Simulation summary

DFT (r2SCAN) gives ordered KBr₀.₅Cl₀.₅ (space group P4/mmm) a theoretical largest spacing between adjacent energy levels near the Fermi level of 5.364 eV and a theoretical E_gap (HOMO-LUMO) of 5.364 eV.

DFT (r2SCAN) predicts that Cs2HfCl6 (space group Fm-3m) has a theoretical bandgap of 4.6 eV. Experiment gives it an optical gap of 5.6 eV (powder, photoluminescence excitation maximum of the intrinsic 375 nm emission).

HSE03 predicts that a neutral P-on-As antisite (site 2 of 3) in a sheet of Si2AsP (36-atom cell) (remark: doubtful) has a theoretical largest spacing between adjacent energy levels near the Fermi level of 2.358 eV and a theoretical E_gap (HOMO-LUMO) of 2.358 eV.

PBEsol+D3 gives Sb4Se3S3 (space group C2/m) a heat of formation of -0.3 eV per atom.

DFT (r2SCAN) gives a neutral H interstitial in TaNb2C3 (space group P2/m) (24-atom cell, from the pure elements) a ΔE_f of 1.8 eV.

DFT (LDA) predicts that a neutral Sn interstitial in Li3Ag3Sn2 (space group Pmm2) (under -1% of biaxial strain in the (001) plane (on the ordered crystal's own axes), 32-atom cell) has an electronic density of states near the Fermi level (within about 0.4 eV) of 0.240 states/eV per atom.

DFT (r2SCAN) predicts that the (100) surface of MnP-type IrSi (space group Pnma) (5.6 Å film) has an electron work function of 5.2 eV. As measured, IrSi (Pnma) has a work function of 5.08 eV (photoemission in UHV).

DFT (LDA) gives a ZrGa2-type TiAl₂(010) slab (6.0 Å film) an electron work function of 4.5 eV.

DFT-PBEsol predicts that Mg₂ZnO₃ (space group P-3m1) has a mean atomic volume of 9 Å³ per atom.

DFT-PBE predicts that a Fe₂Ni₃(001) slab (space group Immm) (12.6 Å film) has an electronic density of states near the Fermi level (within about 0.2 eV) of 0.977 states/eV per atom, an electron spin polarization in an energy window around E_F of -70.20 % and a largest on-site spin moment of 2.705 Bohr magnetons.

DFT-PBEsol gives Vac_{O}[0] (site 2 of 4) in Si₃CO₈ (space group C2) (24-atom cell) a maximum host-atom displacement Δr_max of 0.643 Å.

DFT (LDA) gives matlockite-type PbFBr a theoretical minimum direct energy gap of 2.354 eV.

HSE06@PBE predicts that a sheet of HfZrP2ICl (remark: doubtful: the step to a band edge, which was taken from another method's bands, may not hold here) has a theoretical bandgap of 1.9 eV.

MEAM (force field) predicts that a delta-Ni₂Al₃(0001) slab (9.8 Å film) has a γ_surf of 1.2 J/m².

hybrid DFT (HSE06) predicts that Al substituting for Si (site 1 of 2) in Ge3SiC (space group R3m) (1 in 8) has a theoretical E_gap (HOMO-LUMO) of 0.000 eV.

MACE-MPA-0 (machine-learned potential) gives an InGaNSb(11-20) slab (space group R3m) (3.9 Å film) a γ_surf of 0.3 J/m².

TPSS gives vanadium substituting for Ta (6-fold site) in Ta₂NbN₃ (space group P-62c) (25% V) an electronic density of states near the Fermi level (within about 0.4 eV) of 0.159 states/eV per atom.

r2SCAN+D3(BJ) gives hexagonal GaTe a theoretical bandgap of 0.3 eV. In experiments on GaTe (P63/mmc), the smallest direct gap is 1.45 eV (film, optical transmission).

DFT-PBEsol predicts that C_{N} (site 3 of 3) in ordered Sc₀.₈In₀.₂N (space group R-3m) (1 in 15) has a theoretical largest spacing between adjacent energy levels near the Fermi level of 0.285 eV and a theoretical E_gap (HOMO-LUMO) of 0.000 eV.

revPBE predicts that a rock-salt TiC(001) slab (8.6 Å film) has a theoretical bandgap of 0.0 eV.

DFT-PBE gives an ordered Sn₀.₅Si₀.₅O₂(110) slab (space group I4₁/amd) (4.6 Å film) an ionisation energy of 7.9 eV.

DFT-PBE predicts that CaF2-type CoSi₂ has an electronic density of states near the Fermi level (within about 0.4 eV) of 0.364 states/eV per atom.

DFT-PBEsol predicts that BiSbNi₂ (space group P-6m2) has an electronic density of states near the Fermi level (within about 0.4 eV) of 0.589 states/eV per atom and an energy of mixing ΔE_mix (reference states: BiNi and SbNi, both in space group P63/mmc) of 9.526 meV/atom.

DFT-PBE predicts that a wurtzite AlN(11-20) slab (space group P6₃mc) (4.7 Å film) has a γ_surf of 2.3 J/m².